Calculated properties

r²SCAN run on Pb2TeS [R-3m], +1.5% biaxial strain in the (0001) plane (remark: without LO-TO splitting) finished: highest phonon wavenumber at q = 0 (without LO–TO splitting) = 163 cm^-1
PBE run on Ni3FeGaGe3 [Pmc2_1, No. 26] finished: ΔEf = -0.3 eV/atom
PBE run on ordered MgS0.5Se0.5 [Ima2, No. 46] finished: total energy with respect to the P-4m2-ordered phase = 1.147 meV atom⁻¹
PBE run on BaSrHf2O6 [P4/mmm, No. 123] finished: volume = 14 Å³ per atom
vdW-DF run on β-Mn2V2O7 [C2/m, No. 12] finished: calculated VBM–CBM gap = 0.6 eV; vs lab value: band gap = 1.75 eV (beta, monoclinic thortveitite-like, powder, UV-vis diffuse reflectance)
PBE run on SiPb [P6_3/mmc, No. 194] finished: C33 = 82.80 GPa, C44 = 28.41 GPa, νH = 0.350, aggregate compressional wave velocity VP = 3.102 km s⁻¹, S-wave velocity of the polycrystalline material = 1.491 km s⁻¹, elastic-constant Debye temperature TD = 168.3 K
PBEsol run on perovskite KZnF3, +2% uniaxial strain along [001], other dimensions held finished: average nearest-neighbor distance ⟨dNN⟩ = 2.205 Å, distance from fluorine to the closest atom in its first coordination shell = 2.029 Å, maximum first-shell bond length around fluorine = 2.070 Å
PET-OMAD-S (machine-learned potential) run on W2Si3C5 [R3m], +2% uniaxial strain along [0001] finished: strain-induced change in total energy = 5.666 meV atom⁻¹, uniaxial stress σ (positive in tension) = 8.058 GPa
PBEsol run on GePbC2 [R3m, No. 160] finished: calculated VBM–CBM gap = 0.0 eV
PBE run on RuNi2Cd [Fm-3m, No. 225] finished: net spin moment = 0.6 μ_B/atom
PET-OMat-S (machine-learned potential) run on NiRu3Si8 [Pm-3m, No. 221] finished: K0 = 160 GPa
HSE06@PBE run on Na2Si2Se5 [Cmcm, No. 63], -1.5% biaxial strain in the (100) plane finished: calculated min. direct gap = 3.494 eV
r²SCAN run on VSeTe [P-3m1, No. 164], P-3m1 order with 25% unlike pairs (remark: doubtful: it includes the strain energy of another functional's geometry) finished: ΔE relative to the P-6m2 ordered structure (30% unlike pairs) = -30.72 meV atom⁻¹
MACE-MPA-0 (machine-learned potential) run on InGaO3 [R-3, No. 148] finished: C44 = 66.25 GPa, νH = 0.316, aggregate compressional wave velocity VP = 6.313 km s⁻¹, S-wave velocity of the polycrystalline material = 3.272 km s⁻¹, elastic-constant Debye temperature TD = 482.6 K
PBE run on Zr2CrB2 [P4/mbm] (remark: not the ground state) finished: ρ = 6.473 g/cm^3, average nearest-neighbor distance ⟨dNN⟩ = 2.243 Å, unit-cell parameter a = 6.208 Å, unit-cell parameter c = 3.409 Å, mean Zr-site bond distance (CN = 6) = 2.522 Å
SevenNet-l3i5 (machine-learned potential) run on Sr2HfNbO6 [P4/mmm, No. 123] finished: C44 = 51.36 GPa
PET-OMat-S+D3(BJ) (machine-learned potential) run on InBPAs [R3m], at 2.5 GPa finished: volume = 17 Å³ per atom
PBE run on RuFe2Pd [P4/mmm, No. 123] (remark: doubtful) finished: unit-cell parameter a = 3.049 Å, unit-cell parameter c = 5.856 Å, ρ = 9.736 g/cm^3, average nearest-neighbor distance ⟨dNN⟩ = 2.592 Å, distance from iron to the closest atom in its first coordination shell = 2.577 Å, maximum first-shell bond length around iron = 3.049 Å
LDA run on Be2AsI [P3m1, No. 156] finished: C13 = 7.12 GPa, C33 = 40.96 GPa, C44 = 10.01 GPa, νH = 0.250
LDA (VWN) run on RuCo2NiSi8 [C2/m], at 12 GPa finished: calculated VBM–CBM gap = 0.0 eV
LDA (VWN) run on Sc6HgAlC2 [P4/mmm, No. 123], -2.25% biaxial strain in the (001) plane finished: density of states within about 0.2 eV of the Fermi energy = 0.669 states/eV per atom
PBEsol run on Li2SbNbO6 [R-3, No. 148], +1.5% uniaxial strain along [0001] finished: calculated VBM–CBM gap = 2.8 eV
PBE run on V5Bi4Sb5 [P4/n, No. 85] finished: unit-cell parameter a = 8.595 Å, unit-cell parameter c = 8.268 Å
PW91 run on B2 CoFe [Pm-3m, No. 221] (remark: doubtful: it includes the strain energy of another functional's geometry) finished: ΔE (vs. C2/m phase) = -44.48 meV atom⁻¹